Calculated properties

Crystal & Space group & Case & experimental value & Method & Remark & Result \\
\hline
(001)-oriented Ti6CO2 surface & Pnnm & d_slab = 4.4 Å & - & HISS & doubtful: it includes the strain energy of another functional's geometry & surface formation energy 2.09 J/m² \\
hcp Co & P63/mmc & Ti substituting for Co, 2.78% Ti & - & GGA-PBEsol & doubtful & lattice parameter a 2.464 Å; unit-cell parameter c 3.982 Å; mean distance between the dopant and its 12 nearest neighbours 2.497 Å; atomic volume change ΔΩ/Ω_0 0.956 % \\
GeSe & R-3m & sheet, 3 layers & GeSe (Pnma): electron affinity = 4.27 eV (ionisation energy less the band gap) & DFT-LDA & doubtful & electron affinity χ 3.64 eV \\
Nb2V2C3 & R3m & C-site B (B_C) (site 1 of 3), 1 of 12 replaced & - & r²SCAN & - & D(E) averaged from about 0.4 eV below to about 0.4 eV above E_F 0.564 states/eV per atom \\
FeNi6Ge & P4/mmm & neutral antisite Ge on the Ni sublattice (Ge_Ni) (next to 4 Ge and 8 Ni), 32-atom simulation cell & - & r²SCAN & - & D(E) averaged from about 0.4 eV below to about 0.4 eV above E_F 0.598 states/eV per atom; spin polarisation of the electronic states near the Fermi level -43.26 %; total spin magnetic moment of the cell 23.56 Bohr magnetons; maximum local spin moment 3.276 Bohr magnetons \\
ScMo5 & Cmmm & - & - & r²SCAN+SOC & - & D(E) averaged from about 0.2 eV below to about 0.2 eV above E_F 0.553 states/eV per atom \\
(010)-oriented SrBiO2Br surface & P21/m & d_slab = 6.4 Å & - & r²SCAN+D3(BJ)-ATM & doubtful: the cell's symmetry or starting geometry may have kept it from a lower structure & computed E_g 3.56 eV \\
MoW3Cr9 & R3m & - & - & PET-OMat-S (machine-learned potential) & - & G_Hill 69.79 GPa; VRH-averaged elastic modulus E 190.8 GPa; ω_max(Γ) of the simulation cell 381.9 cm-1; energy relative to the composition-weighted average of W4Cr9 and Mo4Cr9 in their R-3m forms 0.852 meV atom⁻¹; Voigt-Reuss-Hill Poisson ratio ν_VRH 0.367; longitudinal wave speed c_L in a polycrystal 5.525 km/s \\
(110)-oriented MgHfPtZn surface & F-43m & d_slab = 9.1 Å & - & SCAN+rVV10 & - & D(E) averaged from about 0.2 eV below to about 0.2 eV above E_F 0.552 states/eV per atom \\
ScIn2AlN4 & Amm2 & Sc-site Mg (Mg_Sc), 1 of 4 replaced & - & MS-B86bl & - & total spin magnetic moment of the cell 0.998 Bohr magnetons; maximum local spin moment 0.101 Bohr magnetons \\
ZnSnS3 & R-3 & - & - & rev-vdW-DF2 & - & computed E_g 1.01 eV \\
(110)-oriented B19 TiPt surface & Pmma & d_slab = 5.9 Å & - & HSE & - & D(E) averaged from about 0.2 eV below to about 0.2 eV above E_F 0.545 states/eV per atom \\
(110)-oriented Ba2CaSeO6 surface & Fm-3m & d_slab = 5.8 Å & - & GGA-PBEsol & - & IP 4.80 eV \\
YCuSe2 & P21/c & Zr substituting for Y, 1 in 8 & - & GGA-PBEsol & doubtful & total spin magnetic moment of the cell 0.467 Bohr magnetons; maximum local spin moment 0.205 Bohr magnetons \\
In5AlN3As3 & Cm & As-site Se (Se_As) (site 2 of 3), 1 of 9 replaced & - & mBEEF & doubtful: it includes the strain energy of another functional's geometry & substitutional energy -0.50 eV \\
Y2Ni4Ge3Si & P-4m2 & - & - & r²SCAN & - & lattice parameter a 4.005 Å; unit-cell parameter c 9.635 Å \\